Simulation summary

Task: estimate the r2SCAN meta-GGA result for La2InGa (P4/mmm).
Answer: density of states within about 0.2 eV of the Fermi level 0.520 states/eV per atom and mean Fermi velocity 3.826 10⁵ m/s

Task: estimate the HISS result for ordered ZrSi1.5Ge0.5C2 (R3m) (pressurized to 6 GPa).
Answer: density of states within about 0.2 eV of the Fermi level 0.199 states/eV per atom

Task: estimate the DFT-LDA result for Cd4Bi2O (I4/mmm).
Answer: density of states within about 0.2 eV of the Fermi level 0.314 states/eV per atom

Q: What does TASK give for MnPd2PtO6 (Cmmm) (+1.5% biaxial strain parallel to (001), zero out-of-plane strain)?
A: The density of states within about 0.2 eV of the Fermi level is 0.324 states/eV per atom, the spin polarisation near the Fermi level is 0.31 % and the largest spin moment on one atom is 4.453 μB.

Q: What does GGA-PBEsol give for Rh (P63/mmc) (+1% biaxial strain in the (0001) plane)?
A: The density of states within about 0.2 eV of the Fermi level is 1.494 states/eV per atom, the mean Fermi velocity is 4.072 10⁵ m/s, the Drude plasma energy (mean over directions) is 8.059 eV, the Drude plasma energy (in the basal plane) is 8.010 eV, the Drude plasma energy (along c) is 8.155 eV and the resistivity times mean free path, ρλ (mean over directions) is 4.012 10⁻¹⁶ Ω m².
In the lab, Rh (Fm-3m) shows a product of resistivity and mean free path of 4.5 10⁻¹⁶ Ω m² (film, by Fuchs' model, Fuchs-Sondheimer fit of resistivity against thickness). In the lab, unstrained Rh (Fm-3m) shows a plasma energy of 5.19 eV (from infrared Drude fit, optical) and a plasma energy of 4.16 eV (from infrared Drude fit, optical).

Task: estimate the GGA-PBEsol result for MoNiAl (Imma).
Answer: density of states within about 0.2 eV of the Fermi level 0.570 states/eV per atom, shear modulus (Hill average) 128.4 GPa, Young's modulus (Hill average) 322.2 GPa, Drude plasma energy (mean over directions) 3.403 eV, resistivity times mean free path, ρλ (mean over directions) 14.74 10⁻¹⁶ Ω m² and Poisson's ratio (Hill average) 0.255

Task: estimate the r2SCAN meta-GGA result for HfPdNi2Ge2 (P4mm).
Answer: density of states within about 0.2 eV of the Fermi level 0.970 states/eV per atom, Drude plasma energy (mean over directions) 3.522 eV, Drude plasma energy (in the basal plane) 3.837 eV, resistivity times mean free path, ρλ (mean over directions) 11.36 10⁻¹⁶ Ω m², resistivity times mean free path, ρλ (in the basal plane) 9.822 10⁻¹⁶ Ω m² and resistivity times mean free path, ρλ (along c) 16.54 10⁻¹⁶ Ω m²

Q: What does mBEEF give for LaZn3 (P63/mmc)?
A: The density of states within about 0.2 eV of the Fermi level is 0.725 states/eV per atom.